Simulation summary

Be2NaKF6 (P21, No. 4); r²SCAN; volume: 14.2 Å³/atom
AuRbBr3Cl (Pc, No. 7); r2SCAN+rVV10; volume: 31.2 Å³/atom
MgRh6As4 (P-6m2); r²SCAN; volume: 15.2 Å³/atom; vs lab value: volume 15.03 Å³/atom (diffraction)
MnF2 (Pa-3, No. 205); r2SCAN+U; volume: 12.0 Å³/atom; vs lab value: MnF2 (P42/mnm): volume 13.10 Å³/atom (diffraction)
AlBe4C2N (P3m1, No. 156); r²SCAN; volume: 7.7 Å³/atom
Sr2BN5 (R-3m, No. 166); r2SCAN+rVV10; volume: 17.9 Å³/atom
Zr2SrBaO3N2 (P4/nmm, No. 129); r²SCAN; volume: 15.9 Å³/atom
Ca2Mg2Cu15 (R-3m); r²SCAN; volume: 14.2 Å³/atom
MgVB2O6 (R-3, No. 148); r2SCAN+U; volume: 8.9 Å³/atom
OsULiO6 (P-31c, No. 163); r2SCAN+U; volume: 11.5 Å³/atom
CrLiTe2 (P-3m1, No. 164); PBE; volume: 23.3 Å³/atom
UAsTe (P4/nmm, No. 129); r2SCAN+rVV10; volume: 25.8 Å³/atom; vs lab value: volume 25.36 Å³/atom (diffraction)